First-principles data

According to HSE06@PBE, In$_{5}$AlP$_{6}$ [Cm, No. 8] (-1% [001] uniaxial strain) has a calculated band-gap energy of 1.70 eV.
According to GGA-PBEsol, PbGa9 [C2] has a DOS(E$_{F}$) of 0.304 states/eV per atom.
At the PET-OMat-S (machine-learned potential) level, ordered CdS$_{0.25}$Se$_{0.25}$Te$_{0.5}$ [Pm, No. 6] (+3% (001) biaxial strain) (remark: without LO-TO splitting) shows a highest Γ-point phonon frequency of 226 cm^-1.
According to r²SCAN, Lu3GeN3O2 [Fmm2] has a calculated band-gap energy of 3.01 eV.
At the GGA-PBEsol level, VWN$_{2}$Se$_{2}$ [P4mm, No. 99] (at the lattice parameters of SnWN$_{2}$Se$_{2}$) shows a density of states within about 0.2 eV of the Fermi energy of 0.440 states/eV per atom.
At the vdW-DF-cx level, monoclinic HfO2 [P21/c] (remark: doubtful) shows a reciprocal of the direction-averaged inverse hole effective mass of 2.529 m0.
At the AM05 level, LuAlGeO5 [Amm2] (at 6 GPa) shows a calculated direct gap E$_{g}$,dir of 2.617 eV.
Measurements on GaSe (P63/mmc) find a volume of 24.24 Å³/atom (diffraction). At the MACE-MPA-0 (machine-learned potential) level, GaSe [I4/mcm] shows an atomic volume of 24.3 Å³ per atom.
At the optB86b-vdW level, ordered Sn$_{0.5}$Ge$_{0.5}$S$_{1.5}$Se$_{0.5}$ [P1, No. 1] (remark: doubtful) shows a reciprocal of the direction-averaged inverse hole effective mass of 0.981 m0.
According to GGA-PBE, Li$_{8}$ZrO$_{6}$ [R$\bar{3}$, No. 148] ([11$\bar{2}$0], [1$\bar{1}$00] shear strain component = +5.4%) has a calculated band-gap energy of 4.87 eV.
According to PET-OMat-S+D3(BJ) (machine-learned potential), Ba$_{2}$SnTiO$_{6}$ [Fm$\bar{3}$m, No. 225] (+2% (001) biaxial strain) has a strain-induced change in total energy of 9.329 meV atom⁻¹ and an average in-plane stress (tensile positive) of 5.326 GPa.
At the HSEsol level, Mn4O3S3 [R32] (+1.5% biaxial strain in the (0001) plane) shows a total magnetic moment per atom of 0.00 μ_B/atom.
At the GGA-PBE level, Co$_{5}$Cu$_{3}$ [P$\bar{6}$m2, No. 187] ((0001) in-plane biaxial strain of +2.4%, no out-of-plane cell relaxation) shows a mean nearest-neighbor separation of 2.517 Å, a minimum first-shell coordination distance d$_{min}$ of Cu of 2.575 Å and a longest Cu–X distance (X = first-shell neighbor) of 2.614 Å.
At the GGA-PBE level, YScTa$_{2}$O$_{8}$ [P2, No. 3] (remark: doubtful: it includes the strain energy of another functional's geometry) shows an enthalpy of formation of -3.37 eV per atom.
According to revPBE+D3, Zn$_{6}$S$_{3}$Te$_{2}$Se [P31m, No. 157] has an electron effective mass m* of 0.17 m0.
According to GGA-PBEsol, ordered W$_{0.75}$Mo$_{0.25}$Se$_{3}$ [P4mm, No. 99] has a D$_{calc}$ of 5.116 g/cm3, a mean nearest-neighbor separation of 2.343 Å, an a-axis length of 9.131 Å, a cell length c of 6.211 Å and an average distance from the Se site to the atoms in its nearest-neighbour shell of 2.406 Å.